Simulation summary

When rhombohedral In₄GaAl₂P₇ in #160 is calculated with SCAN (remark: doubtful: the cell isn't fully relaxed), the volume is 23.2 Å³ per atom.

We ran rev-vdW-DF2 on trigonal ordered Cd₀.₅Zn₀.₅S in #164 and found that its volume is 22.3 Å³ per atom.

We ran SevenNet-l3i5 (machine-learned potential) on HfAu2 in I4/mmm and found that its volume is 18.8 Å³ per atom.

We ran rev-vdW-DF2 on trigonal ordered W₀.₅Mo₀.₅SSe in #156 and found that its volume is 19.3 Å³ per atom.

Measurements on unstrained GaAs (F-43m) find a volume of 22.59 Å³/atom (diffraction). We ran LDA on wurtzite GaAs in P63mc (+3.6% uniaxial strain along [11-20]) and found that its volume is 22.9 Å³ per atom.

We ran Tersoff (force field) on wurtzite Si₀.₅Ge₀.₅ in #186 and found that its volume is 21.3 Å³ per atom.

When Rb6ClBr5 in C2/m (-0.5% biaxial strain in the (100) plane) is calculated with MACE-MPA-0 (machine-learned potential), the volume is 35.7 Å³ per atom.

We ran CHGNet 0.3.0 (machine-learned potential) on rhombohedral ordered InGa₀.₅Al₀.₅Se₃ in #146 (uniaxial strain ε = +1% along [0001]) and found that its volume is 24.2 Å³ per atom.